TiWO5 [Pmc21] (-2% biaxial strain in the (001) plane) was studied in PET-OMAD-S (machine-learned potential), where its volume equals 15.8 Å³/atom. Within PET-MAD-S 1.6 (machine-learned potential), cubic hafnium(IV) nitride (-1% biaxial strain in the (111) plane) is found to have a volume of 10.7 Å³/atom. Experiment gives unstrained Hf3N4 (I-43d) a volume of 10.75 Å³/atom (diffraction).